First-principles data

r2SCAN meta-GGA predicts that rock-salt lanthanum antimonide in Fm-3m, No. 225 has a crystal density of 6.12 g/cm^3, an energy above the convex hull of competing phases of -291 meV/atom, a cohesive energy Ec of 4.77 eV atom⁻¹ and an electronic density of states at the Fermi level N(EF) of 0.06 per eV per atom. In experiments on LaSb (Fm-3m), the cohesive energy is 913 kJ/mol (heats of formation).

optB86b-vdW gives monoclinic In2GeSe4 in C2/m, No. 12 a magnetic moment per atom of 0.00 Bohr magnetons per atom.

HSE06 hybrid DFT predicts that NaCl-type calcium telluride has a calculated min. direct gap of 3.53 eV and a calculated band gap including spin-orbit coupling of 2.03 eV. In the lab, it shows an optical gap of 4.1 eV.

HSE06 hybrid DFT predicts that NaSrAs in P-62m has a calculated min. direct gap of 1.54 eV, a crystal density of 3.79 g/cm^3 and an energy above the convex hull of competing phases of -71 meV/atom.

r2SCAN meta-GGA predicts that orthorhombic ZrTiCo in Imma, No. 74 has a formation energy per atom of -0.21 eV atom⁻¹.

r²SCAN+rVV10 gives tetragonal Ti5Ni3 in P4/mmm, No. 123 a volume per atom of 14.1 Å3/atom.

r2SCAN meta-GGA predicts that tetragonal YNi4P2 in P4_2/mnm, No. 136 has a compression modulus of 182 GPa.

r²SCAN+rVV10 gives trigonal Mg5O(OH)8 in P-3m1, No. 164 a volume per atom of 8.0 Å3/atom.

r2SCAN meta-GGA gives the tetragonal V3Ru4Si(112) surface in P4/mmm, No. 123 a surface energy of 2.50 J m⁻².

r²SCAN+rVV10 gives cubic Pd2AgBi in Fm-3m, No. 225 a compression modulus of 129 GPa.

r2SCAN meta-GGA predicts that monoclinic Sr2FeN2 in C2/m, No. 12 has a volume per atom of 18.3 Å3/atom.

r2SCAN meta-GGA predicts that monoclinic Bi(SO4)F in C2/m, No. 12 has a crystal density of 5.24 g/cm^3, an energy above the convex hull of competing phases of 12 meV/atom and a cohesive energy Ec of 4.17 eV atom⁻¹.

r2SCAN meta-GGA gives fcc aluminum a crystal density of 2.83 g/cm^3, a cohesive energy Ec of 3.60 eV atom⁻¹ and an electronic density of states at the Fermi level N(EF) of 0.371 per eV per atom. Experimentally, it has a density of 2.7 g/cm³ (fcc) and a cohesive energy of 324 kJ/mol (fcc, 0 K).

diffusion Monte Carlo on cohesion (with LDA's fixed nodes, against r²SCAN+rVV10) predicts that triclinic SeS7 in P-1, No. 2 has a diffusion Monte Carlo correction to the cohesive energy of -0.17 eV atom⁻¹.

HSE06+D3 gives Cd5Te4S in R3m a magnetic moment per atom of 0.00 Bohr magnetons per atom.

rev-vdW-DF2 gives orthorhombic InAsS3 in Cmc2_1, No. 36 a formation energy per atom of -0.37 eV atom⁻¹.

r²SCAN+DMFT at 600 K, paramagnetic predicts that Ti3SnO8 in P2 has a largest DMFT instantaneous on-site magnetic moment (z component) of 1.13 μB and a largest long-lived local moment along one axis in paramagnetic DMFT of 0.03 μB.

r2SCAN meta-GGA predicts that monoclinic PtTe5 in P2/m, No. 10 has a formation energy per atom of -0.17 eV atom⁻¹.

HSE06 hybrid DFT predicts that zabuyelite (Li2CO3) in C2/c has a calculated min. direct gap of 7.33 eV. As measured, it has an optical gap of 7.5 eV (roughly, between 7.1 and 7.6 eV by the onset's assumed shape, at 295 K, by reflection electron energy loss spectroscopy).

HSE06 hybrid DFT predicts that monoclinic Ag2Mo3Te3O16 in C2, No. 5 has a calculated bandgap of 3.30 eV. Measurements on it find a band gap of 2.85 eV.

r²SCAN+U+rVV10 predicts that monoclinic Mn2V3O8 in C2/m, No. 12 has a compression modulus of 153 GPa.

r2SCAN meta-GGA gives the (110) surface of FeCo8 in I4/mmm a work function of 4.85 eV.

r2SCAN meta-GGA gives tetragonal Be2GeSiN4 in I-4, No. 82 a volume per atom of 8.8 Å3/atom.

diffusion Monte Carlo on cohesion (with LDA's fixed nodes) gives monoclinic BaSrSiO4 in P2_1/m, No. 11 a diffusion Monte Carlo cohesive energy of 5.99 eV atom⁻¹.